Computed values

## CsNaCoI4 [P21]
r²SCAN+rVV10 results
calculated smallest valence-to-conduction band separation at the same k-point: 1.83 eV

## hexagonal BiNa₃ [P6₃/mmc]
hybrid DFT (HSE06) results
calculated smallest valence-to-conduction band separation at the same k-point: 0.22 eV
measured: BiNa3 (P63/mmc): band gap 0.3 eV (film, 2 layers, 5 K, scanning tunnelling spectroscopy)

## orthorhombic Li₂KP [Pmmn]
hybrid DFT (HSE06) results
calculated smallest valence-to-conduction band separation at the same k-point: 1.69 eV

## trigonal W₂HgSe₄ [P3̄m1]
hybrid DFT (HSE06) results
calculated smallest valence-to-conduction band separation at the same k-point: 1.13 eV

## orthorhombic FeMnK₃S₄ [P2₁2₁2₁]
r²SCAN+rVV10 results
calculated smallest valence-to-conduction band separation at the same k-point: 1.39 eV

## RbScSiO4 [P63]
DFT (r2SCAN) results
calculated smallest valence-to-conduction band separation at the same k-point: 4.94 eV

## rhombohedral Cu₃K₂PSe [R3m]
hybrid DFT (HSE06) results
calculated smallest valence-to-conduction band separation at the same k-point: 2.58 eV
ρ_calc: 3.17 g/cm^3

## orthorhombic Be₂MgO₃ [Pbcn]
hybrid DFT (HSE06) results
calculated smallest valence-to-conduction band separation at the same k-point: 6.96 eV

## tetragonal ThPt₂Se₄ [I4₁/a]
hybrid DFT (HSE06) results
calculated smallest valence-to-conduction band separation at the same k-point: 1.76 eV

## orthorhombic La₂SeS₂ [Pnma]
hybrid DFT (HSE06) results
calculated smallest valence-to-conduction band separation at the same k-point: 1.47 eV
ρ_calc: 5.36 g/cm^3

## triclinic PtLu₆I₁₀ [P1̄]
hybrid DFT (HSE06) results
calculated smallest valence-to-conduction band separation at the same k-point: 1.52 eV
calculated band gap with SOC: 1.40 eV

## orthorhombic Sn₃Se₄ [Cmc2₁]
DFT (PBE) results
calculated smallest valence-to-conduction band separation at the same k-point: 0.17 eV

## Suzuki-phase FeNa₆Cl₈
r²SCAN+U results
calculated smallest valence-to-conduction band separation at the same k-point: 3.30 eV

## monoclinic TaTlOCl₄ [C2]
hybrid DFT (HSE06) results
calculated smallest valence-to-conduction band separation at the same k-point: 3.52 eV

## tetragonal Fr₅I₃BrCl [P4mm]
r²SCAN+rVV10 results
calculated smallest valence-to-conduction band separation at the same k-point: 4.04 eV

## tetragonal ordered Hg₀.₅Cd₀.₅Se [P4̄m2]
DFT (r2SCAN) results
calculated smallest valence-to-conduction band separation at the same k-point: 0.15 eV

## orthorhombic AgLiO₂ [Pmmm]
DFT (r2SCAN) results
calculated smallest valence-to-conduction band separation at the same k-point: 0.82 eV

## orthorhombic CoBaS₂ [Pmmn]
DFT (r2SCAN) results
calculated smallest valence-to-conduction band separation at the same k-point: 0.41 eV

## monoclinic BeLiN [P2₁/c]
DFT (PBE) results
calculated smallest valence-to-conduction band separation at the same k-point: 2.95 eV

## TlTeOF5 [Cm]
hybrid DFT (HSE06) results
calculated smallest valence-to-conduction band separation at the same k-point: 4.06 eV

## trigonal LuGeTaO₆ [P312]
hybrid DFT (HSE06) results
calculated smallest valence-to-conduction band separation at the same k-point: 5.22 eV
ρ_calc: 8.16 g/cm^3
energy above the lowest-energy combination of other phases: 55 meV atom⁻¹

## hexagonal Mo₂WSe₆ [P6̄2m]
hybrid DFT (HSE06) results
calculated smallest valence-to-conduction band separation at the same k-point: 1.78 eV

## rhombohedral In₃KBr₄ [R3m]
hybrid DFT (HSE06) results
calculated smallest valence-to-conduction band separation at the same k-point: 2.25 eV

## CaGa2Se4 [Pc]
r²SCAN+D3 results
calculated smallest valence-to-conduction band separation at the same k-point: 2.71 eV